Computed values

* wurtzite GaAs (space group P63mc): PW91 volume 24 Å³/atom [experimental value: GaAs (F-43m): volume = 22.59 Å³/atom (diffraction)]
* ZrWN2 (space group #164): DFT-PBEsol electronic density of states near the Fermi level (within about 0.4 eV) 0.333 states/eV per atom
* Mn2SbAs (space group P-3m1), 4 + 4 superlattice: MACE-MPA-0 (machine-learned potential) ΔEf -0.2 eV/atom
* SnPbSi2CGe3 (space group #6), 2 + 2 superlattice: DFT-r2SCAN density 5.599 g/cm3, avg. NN distance rNN 2.239 angstrom, a 6.540 angstrom, b 3.968 angstrom, c 14.07 angstrom, angle between the a and c axes of the conventional cell 96.31 degrees